Calculated properties

formula & symmetry & case & expt. & theory & remark & result \\
\hline
RuCu8 & I4/mmm & at 9 GPa & - & r²SCAN & - & mean density of states in a window of roughly ±0.2 eV centred on E_F 0.608 states/eV per atom \\
intermetallic Zr2CoNi & #11 & at 4 GPa & - & HISS & - & mean density of states in a window of roughly ±0.2 eV centred on E_F 0.580 states/eV per atom \\
NaGeP & #186 & - & - & v2-sregTM & - & effective mass of electrons 0.28 m_0 \\
WMoAl2 & Pm & - & - & r²SCAN & - & avg. NN distance at the Al site (11 neighbors) 2.772 Å \\
BeZn2SeTe2 & #156 & - & - & GGA-PBEsol & - & incompressibility 58 GPa \\
2H-carborundum & - & -0.5% uniaxial strain along [11-20] & unstrained SiC (6H, P63mc): thermal conductivity 273 W/(m K) (single crystal, along c, 300 K, semi-insulating); unstrained SiC (hexagonal α, P63mc): thermal conductivity 490 W/(m K) (single crystal, in the basal plane, 298 K); unstrained SiC (phase not stated): thermal conductivity 4.9 W/(cm K) (approximate) & PET-MAD-S 1.6 (machine-learned potential) & - & mean κ_lat (T = 300 K) 458.7 W/mK; phonon thermal conductivity κ_ph in the plane normal to c at 300 K 481.5 W/mK; κ_L,c(300 K) 413.2 W/mK; lattice thermal conductivity (κ_xx + κ_yy + κ_zz)/3 at 300 K with one isotope per element 505.8 W/mK \\
2H-CuAlO2 & P63/mmc & - & volume 9.99 Å³/atom (diffraction) & r²SCAN & - & mean atomic volume 10 Å3/atom \\
Sc4GeO8 & C2/m & - & - & GGA-PBEsol & - & effective mass of electrons 0.82 m_0 \\
calcium indium antimonide (CaIn2Sb) & #12 & - & - & r²SCAN & - & computed bandgap energy 0.0 eV \\
LiCa2SbO & #123 & - & - & PBEsol+D3 & without LO-TO splitting & top zone-centre optical mode 334 1/cm \\
SbOBr & P4/nmm & - & - & r2SCAN+D3(BJ) & - & unit-cell parameter a 3.794 Å; unit-cell parameter c 8.226 Å; calculated density 6.104 g/cm³; mean nearest-neighbor separation 2.532 Å \\
GeIBr & C2/m & - & - & r2SCAN+rVV10 & - & lowest Γ-point phonon frequency excluding acoustic modes (imaginary reported as negative) 40.12 1/cm \\
ZrSnS2Te2 & #156 & +1.5% uniaxial strain along [11-20] & - & r2SCAN+D3(BJ) & without LO-TO splitting & top zone-centre optical mode 300 1/cm \\
yttrium sulfide (Y3S2) & #166 & - & - & HSE & - & lowest Γ-point phonon frequency excluding acoustic modes (imaginary reported as negative) 98.62 1/cm \\
intermetallic ZrPdNiSn & #216 & - & - & SevenNet-0 (machine-learned potential) & without LO-TO splitting & top zone-centre optical mode 153 1/cm \\
Cu2CdSiSe4 & Pmn21 & - & - & HSE & without LO-TO splitting & top zone-centre optical mode 428 1/cm \\
Ga2Al2P3Sb & #5 & at 3 GPa & - & HSE & - & mean atomic volume 22 Å3/atom \\
intermetallic CuAl7 & #2 & - & - & r²SCAN & - & mean atomic volume 15 Å3/atom \\
intermetallic Ba2CuAl7 & #115 & - & - & GGA-PBEsol & doubtful & mean density of states in a window of roughly ±0.2 eV centred on E_F 0.364 states/eV per atom \\
Cu2ZnGeTe3S & Cm & - & - & PET-OMAD-S (machine-learned potential) & - & lowest Γ-point phonon frequency excluding acoustic modes (imaginary reported as negative) 54.59 1/cm \\
hafnium zirconium molybdenum nitride (HfZr3Mo4N4) & #107 & - & - & MACE-MPA-0 (machine-learned potential) & without LO-TO splitting & top zone-centre optical mode 557 1/cm \\
Bi2Te3-type In2Te3 & R-3m & +4.5% uniaxial strain along [11-20] & - & rVV10 & without LO-TO splitting & top zone-centre optical mode 130 1/cm \\
cesium lithium tin chloride (CsLiSnCl6) & #149 & - & - & GGA-PBEsol & - & C44 6.27 GPa; Poisson's ratio (Voigt–Reuss–Hill average) 0.311; polycrystalline longitudinal sound velocity 2.785 km/s; shear sound speed (polycrystalline) 1.458 km/s; θ_D from elastic constants 153.8 K \\
intermetallic Ti3W5 & #65 & - & - & r²SCAN & - & mean atomic volume 16 Å3/atom \\
yttrium platinum boride (YPt3B) & #99 & - & - & HSE & - & enthalpy of formation -1.1 eV/atom \\
silver rhodium lead sulfide (AgRhPbS4) & #74 & - & - & r²SCAN & - & hole eff. mass (directional harmonic avg.) 0.779 m_0 \\
L21 MnRu2Sb & - & - & - & TM & - & magnetic moment 1.0 μB/atom \\
AuSiP2 & P-4m2 & - & - & PET-OMat-S (machine-learned potential) & - & Hill shear modulus 34.55 GPa; isotropic Young's modulus in the Voigt–Reuss–Hill (VRH) scheme 92.09 GPa; C11 130.5 GPa; C12 53.92 GPa; C13 77.33 GPa; C33 163.1 GPa \\
Pb3CdSeTe3 & #38 & - & - & LDA & - & enthalpy of formation -0.4 eV/atom \\
Ga2Si4O11 & #2 & - & - & GW (G0W0 from r2SCAN) & - & computed bandgap energy 6.7 eV \\
intermetallic TiIrRuCu & #47 & - & - & GGA-PBEsol & - & Poisson's ratio (Voigt–Reuss–Hill average) 0.308; polycrystalline longitudinal sound velocity 5.644 km/s; shear sound speed (polycrystalline) 2.971 km/s; θ_D from elastic constants 416.9 K \\
beryllium zinc sulfide (BeZn3S4) & #215 & +0.8% uniaxial strain along [001] & - & N12 & - & orientationally averaged electronic relative permittivity ε_r,∞ 5.340; zero-frequency electronic refractive index (directional average) 2.311; n_e − n_o 0.009 \\